KAuTe (P63/mmc): calculated and measured properties

Volume
- expt.: 30.36 Å³/atom (diffraction)
- calculated, GGA-PBE: 32.85 Å³/atom
- calculated, PBEsol+D3(BJ): 28.22 Å³/atom
- calculated, HSE: 31.93 Å³/atom
- calculated, LDA: 28.91 Å³/atom
- calculated, PET-MAD-S 1.6 (machine-learned potential): 31.32 Å³/atom
- calculated, GGA-PBEsol: 30.7 Å³/atom
- calculated, rev-vdW-DF2: 30.96 Å³/atom
- calculated, PET-OMAD-S (machine-learned potential): 30.76 Å³/atom
- calculated, PBE+D3: 30.35 Å³/atom
- calculated, r²SCAN: 31.37 Å³/atom
- calculated, HSEsol: 30.56 Å³/atom
- calculated, HSE06+D3: 28.61 Å³/atom
- calculated, HSE12s: 31.57 Å³/atom
- calculated, optB86b-vdW: 30.73 Å³/atom

Lattice constant a
- expt.: 4.646 Å (InNi2 (filled NiAs) type)
- calculated, r²SCAN: 4.714 Å
- calculated, GGA-PBEsol: 4.666 Å

Lattice constant c
- expt.: 9.744 Å (InNi2 (filled NiAs) type)
- calculated, GGA-PBEsol: 9.77 Å
- calculated, r²SCAN: 9.785 Å